Computed values

hexagonal thorium ruthenium boride (ThRu₃B₂) in P6/mmm by r2SCAN+rVV10 => volume 13.4 Å³ per atom [observed: volume 13.54 Å³/atom (diffraction)]
UIr3B4 in P63/m by DFT (r2SCAN) => volume 11.7 Å³ per atom
monoclinic hafnium nitride (Hf₃N₄) in P2₁/m by DFT (r2SCAN) => volume 13.6 Å³ per atom [observed: Hf3N4 (I-43d): volume 10.75 Å³/atom (diffraction)]
L12 In₃Tm by DFT (r2SCAN) => volume 23.9 Å³ per atom [observed: volume 23.53 Å³/atom (diffraction)]
orthorhombic Pd₅Ga₃ intermetallic in Pbam by DFT (r2SCAN) => volume 14.6 Å³ per atom [observed: volume 14.35 Å³/atom (diffraction)]
tetragonal CsRhPtPb₂ intermetallic in I4̄m2 by DFT-PBE => volume 30.7 Å³ per atom
Sc2S3-type Lu₂Se₃ by r2SCAN+rVV10 => volume 26.5 Å³ per atom
tetragonal Y₅Pd₂Bi intermetallic in I4/mcm by DFT (r2SCAN) => volume 26.3 Å³ per atom
trigonal zinc platinum chloride (Zn₂PtCl₈) in P3̄ by rev-vdW-DF2 => volume 24.8 Å³ per atom
monoclinic Br₆ClZr₂ in C2/m by vdW-DF-cx => volume 30.7 Å³ per atom
γ''-NbNi₃ by DFT (r2SCAN) => volume 12.1 Å³ per atom [observed: volume 12.14 Å³/atom (diffraction)]
LiYPtSn in F-43m by DFT-PBEsol => volume 18.4 Å³ per atom
α-NaO₃V in C2/c by DFT (r2SCAN) => volume 13.8 Å³ per atom [observed: NaO3V (Cc): volume 13.74 Å³/atom (diffraction)]
cubic CaMgAg₂ intermetallic in Fm3̄m by DFT (r2SCAN) => volume 21.7 Å³ per atom
hexagonal lanthanum hydride (LaH₂) in P6₃mc by r2SCAN+rVV10 => volume 14.7 Å³ per atom [observed: LaH2 (Fm-3m): volume 15.00 Å³/atom (diffraction)]
triclinic platinum silver germanide (Pt₁₇Ag₄Ge₃) in P1̄ by DFT (r2SCAN) => volume 15.6 Å³ per atom
ThTe3 in P21/m by rev-vdW-DF2 => volume 35.1 Å³ per atom
cubic copper tin sulfide (Cu₇Sn₂S₈) in F4̄3m by DFT (r2SCAN) => volume 18.9 Å³ per atom
CaHg2F6 in Immm by r2SCAN+rVV10 => volume 13.8 Å³ per atom
orthorhombic barium scandium indium oxide (Ba₂ScInO₅) in Ima2 by DFT (r2SCAN) => volume 16.5 Å³ per atom
orthorhombic Ni₂RuZnGa₂ intermetallic in Amm2 by DFT (r2SCAN) => volume 12.4 Å³ per atom
NaSbClF5 in P1 by r2SCAN+rVV10 => volume 16.6 Å³ per atom
LiGaO2 in Pmc21 by r2SCAN+rVV10 => volume 10.5 Å³ per atom [observed: LiGaO2 (Pna21): volume 10.75 Å³/atom (diffraction)]
RbCuCl2 in R-3m by r2SCAN+rVV10 => volume 38.8 Å³ per atom
KCaBi2O6 in Pmc21 by DFT (r2SCAN) => volume 14.5 Å³ per atom
Rb2Ge2O3 in I213 by DFT (r2SCAN) => volume 20.3 Å³ per atom
rhombohedral potassium bismuth telluride (KBi₂Te₄) in R3̄m by DFT (r2SCAN) => volume 36.3 Å³ per atom
NiZnSb in F-43m by DFT (r2SCAN) => volume 17.0 Å³ per atom
monoclinic Ge₂SSe in P2₁/m by r2SCAN+rVV10 => volume 22.4 Å³ per atom
rhombohedral lanthanum tin iodide (LaSnI) in R3̄m by r2SCAN+rVV10 => volume 37.2 Å³ per atom
L21 Au₂InLu by DFT (r2SCAN) => volume 20.2 Å³ per atom [observed: volume 19.84 Å³/atom (diffraction)]
Ba2Pt2SiAs in P21 by DFT (r2SCAN) => volume 25.3 Å³ per atom